Computed values

At the DFT-PBEsol level, Sc₅Al₂N₇ in C2/m (-1.5% (001) biaxial strain) shows a lattice constant a of 10.05 Å, a lattice constant b of 3.033 Å, a lattice constant c of 9.413 Å, a density of 4.388 g/cm³, a mean distance to the nearest neighbour of 2.118 Å and a shortest distance from N to its first shell of neighbours of 2.076 Å.
According to DFT-PBE, In₄P₂AsSb in R3m has a lattice constant a of 4.368 Å, a lattice constant c of 42.99 Å, a density of 5.033 g/cm³ and a mean distance to the nearest neighbour of 2.633 Å.
At the DFT-r2SCAN level, ordered Cr₂S₁.₅Se₁.₅ in R3 (+0.8% strain applied along the [0001] axis) shows a lattice constant a of 6.101 Å, a lattice constant c of 17.38 Å, a density of 4.812 g/cm³, a mean distance to the nearest neighbour of 2.439 Å, a shortest distance from Se to its first shell of neighbours of 2.494 Å and a longest distance from Se to its first shell of neighbours of 2.541 Å.
According to DFT-PBE, AlGaN2 in P3m1 (at 3 GPa) has a lattice constant a of 3.158 Å, a lattice constant c of 5.120 Å, a density of 4.682 g/cm³, a mean distance to the nearest neighbour of 1.914 Å and a mean distance from the Al site to its 4 nearest neighbours of 1.909 Å.
At the DFT-PBEsol level, Cs₂Pt₃S₂Se₂ in Fmm2 (+1.5% strain applied along the [100] axis) shows a lattice constant a of 6.606 Å, a lattice constant b of 11.01 Å, a lattice constant c of 13.65 Å, a density of 7.177 g/cm³, a mean distance to the nearest neighbour of 2.668 Å and a shortest distance from Pt to its first shell of neighbours of 2.342 Å.
When CrVO4 (Cmcm) is measured, a = 5.589, b = 8.252, c = 5.993 Å (on the paper's own axes). According to DFT-PBEsol, orthorhombic CrVO4 in Cmcm (+2.4% biaxial strain in the (010) plane) (remark: not the ground state) has a lattice constant a of 5.666 Å, a lattice constant b of 8.022 Å, a lattice constant c of 6.142 Å, a density of 3.972 g/cm³, a mean distance to the nearest neighbour of 1.754 Å and a shortest distance from O to its first shell of neighbours of 1.664 Å.
In experiments on unstrained Tl2SiF6 (Fm-3m), the density is 5.72 g/cm³. In experiments on unstrained Tl2SiF6 (J1_1 (K2PtCl6 type), Fm-3m), a = 8.6 Å (diffraction). According to DFT-PBEsol, Tl₂SiF₆ in Fm-3m (-3% (111) biaxial strain) has a lattice constant a of 8.359 Å, a density of 6.285 g/cm³, a mean distance to the nearest neighbour of 1.974 Å, a shortest distance from F to its first shell of neighbours of 1.704 Å, a longest distance from F to its first shell of neighbours of 1.704 Å and a strain normal to the (111) plane of 4.022 %.
According to DFT-PBEsol, LiAgF₄ in P2₁/c has a lattice constant a of 5.379 Å, a lattice constant b of 7.391 Å, a lattice constant c of 9.020 Å, a density of 3.944 g/cm³, a mean distance to the nearest neighbour of 1.913 Å and a β of the conventional cell of 116.3 °.
Measurements on Lu2Pd2Pb (P4/mbm) find a = 7.693, c = 3.56 Å (diffraction). At the DFT-PBEsol level, Lu₂Pd₂Pb in P4/mbm shows a lattice constant a of 7.669 Å, a lattice constant c of 3.547 Å, a density of 12.26 g/cm³ and a mean distance to the nearest neighbour of 2.835 Å.
According to DFT-PBE, ZnSiPSb in Pmm2 has a lattice constant a of 3.941 Å, a lattice constant b of 4.065 Å, a lattice constant c of 5.883 Å, a density of 4.338 g/cm³ and a mean distance to the nearest neighbour of 2.419 Å.
According to PBE+U, LaMn2NbO6 in Pc has a lattice constant a of 5.533 Å, a lattice constant b of 5.752 Å, a lattice constant c of 9.765 Å and a β of the conventional cell of 124.3 °.
According to DFT-PBE, In₃Al₂As₂Sb₃ in Imm2 (-3% strain applied along the [001] axis) has a lattice constant a of 4.482 Å, a lattice constant b of 4.500 Å, a lattice constant c of 30.49 Å, a density of 4.933 g/cm³, a mean distance to the nearest neighbour of 2.665 Å and a shortest distance from In to its first shell of neighbours of 2.688 Å.
According to DFT-PBEsol, Ge₃SiC in R3m has a lattice constant a of 3.673 Å, a lattice constant c of 45.62 Å, a density of 4.823 g/cm³, a mean distance to the nearest neighbour of 2.163 Å, a shortest distance from Ge to its first shell of neighbours of 1.983 Å and a longest distance from Ge to its first shell of neighbours of 2.448 Å.
At the DFT-PBEsol level, Ta₂NbSi₆ in C222 shows a lattice constant a of 4.769 Å, a lattice constant b of 8.264 Å, a lattice constant c of 6.565 Å, a density of 8.002 g/cm³, a mean distance to the nearest neighbour of 2.569 Å and a shortest distance from Ta to its first shell of neighbours of 2.602 Å.
At the DFT-PBE level, HfNb₂N₃ in P-3m1 shows a lattice constant a of 3.150 Å, a lattice constant c of 7.730 Å, a density of 10.15 g/cm³ and a mean distance to the nearest neighbour of 2.223 Å.
At the DFT-PBE level, LuMnFe₁₁ in Imm2 shows a lattice constant a of 4.663 Å, a lattice constant b of 8.281 Å and a lattice constant c of 8.445 Å.
According to PBE+U, Rb₂Cd₃NiF₁₀ in P-1 has a lattice constant a of 6.587 Å, a lattice constant b of 6.660 Å and a lattice constant c of 7.527 Å.
At the DFT-PBE level, Ti₃Te₄ in C2/m shows a lattice constant a of 14.40 Å, a lattice constant b of 3.811 Å, a lattice constant c of 7.079 Å, a density of 6.404 g/cm³, a mean distance to the nearest neighbour of 2.759 Å and a β of the conventional cell of 119.2 °.
According to DFT-PBE, Hf₆Co₈Ni₈P₇ in Fm-3m has a lattice constant a of 11.23 Å.
At the DFT-PBE level, MnFe₂CoNi₈ in Pmm2 (+2.4% strain applied along the [010] axis) shows a lattice constant a of 3.509 Å, a lattice constant b of 3.658 Å, a lattice constant c of 10.56 Å, a density of 8.516 g/cm³, a mean distance to the nearest neighbour of 2.471 Å and a shortest distance from Co to its first shell of neighbours of 2.430 Å.
At the DFT-PBE level, RuNiGeSi in Pm (-2% (001) biaxial strain) shows a lattice constant a of 5.564 Å, a lattice constant b of 3.047 Å, a lattice constant c of 6.309 Å, a density of 8.089 g/cm³, a mean distance to the nearest neighbour of 2.364 Å and a shortest distance from Si to its first shell of neighbours of 2.325 Å.
According to DFT-PBE, LaAgSn₂O₆ in P4/mmm (at a pressure of 8 GPa) (remark: doubtful) has a lattice constant a of 3.988 Å, a lattice constant c of 8.179 Å, a mean distance to the nearest neighbour of 2.165 Å and a mean distance from the Sn site to its 6 nearest neighbours of 2.028 Å.
At the DFT-PBEsol level, Co2Ni2SiGe3 in Pm (-0.8% biaxial strain in the (001) plane) shows a lattice constant a of 5.204 Å, a lattice constant b of 3.276 Å, a lattice constant c of 5.878 Å, a density of 7.974 g/cm³, a mean distance to the nearest neighbour of 2.295 Å and a shortest distance from Co to its first shell of neighbours of 2.319 Å.
At the DFT-PBE level, Sr₂ZrVO₆ in P4/mmm (+1.5% (001) biaxial strain) shows a lattice constant a of 5.755 Å, a lattice constant c of 4.022 Å, a density of 5.154 g/cm³, a mean distance to the nearest neighbour of 2.154 Å, a shortest distance from Sr to its first shell of neighbours of 2.862 Å and a longest distance from Sr to its first shell of neighbours of 2.877 Å.
According to DFT-PBEsol, RuCuAl₁₂ in Amm2 (at a pressure of 5 GPa) has a lattice constant a of 8.662 Å, a lattice constant b of 7.421 Å, a lattice constant c of 6.503 Å, a density of 3.880 g/cm³, a mean distance to the nearest neighbour of 2.521 Å and a shortest distance from Ru to its first shell of neighbours of 2.474 Å.
At the rev-vdW-DF2 level, Al₂B₄N₃P₃ in P3m1 shows a lattice constant a of 2.944 Å, a lattice constant c of 19.34 Å, a density of 2.655 g/cm³ and a mean distance to the nearest neighbour of 1.836 Å.
According to DFT-PBEsol, HfZrO4 in P-4m2 (+0.5% biaxial strain in the (001) plane) has a lattice constant a of 3.587 Å, a lattice constant c of 5.144 Å, a density of 8.373 g/cm³, a mean distance to the nearest neighbour of 2.072 Å, a shortest distance from Hf to its first shell of neighbours of 2.066 Å and a longest distance from Hf to its first shell of neighbours of 2.066 Å.
At the DFT-PBE level, ordered Ta₁.₅Nb₀.₅O₅ in Pm (+1% strain applied along the [010] axis) shows a lattice constant a of 3.863 Å, a lattice constant b of 3.925 Å, a lattice constant c of 13.15 Å, a density of 6.628 g/cm³, a mean distance to the nearest neighbour of 1.949 Å and a shortest distance from Nb to its first shell of neighbours of 1.894 Å.
At the rev-vdW-DF2 level, SnGeO2 in P4/nmm (+2% uniaxial strain along [110]) shows a lattice constant a of 3.768 Å, a lattice constant c of 9.170 Å, a density of 5.699 g/cm³, a mean distance to the nearest neighbour of 2.175 Å, a shortest distance from Sn to its first shell of neighbours of 2.228 Å and a longest distance from Sn to its first shell of neighbours of 2.228 Å.
At the DFT-PBEsol level, CuInW₂O₈ in P2 shows a lattice constant a of 4.787 Å, a lattice constant b of 5.800 Å, a lattice constant c of 4.997 Å, a density of 8.069 g/cm³, a mean distance to the nearest neighbour of 1.902 Å and a β of the conventional cell of 91.24 °.
According to PBE+D3(BJ), Mo₃ReS₅Se₃ in P3m1 has a lattice constant a of 3.211 Å, a lattice constant c of 24.43 Å, a density of 6.633 g/cm³, a mean distance to the nearest neighbour of 2.440 Å, a shortest distance from Re to its first shell of neighbours of 2.388 Å and a longest distance from Re to its first shell of neighbours of 2.390 Å.
According to r2SCAN+D3(BJ), AlB₃N₄ in Imm2 has a lattice constant a of 2.633 Å, a lattice constant b of 12.81 Å, a lattice constant c of 4.692 Å, a density of 2.423 g/cm³, a mean distance to the nearest neighbour of 1.496 Å and a shortest distance from Al to its first shell of neighbours of 1.653 Å.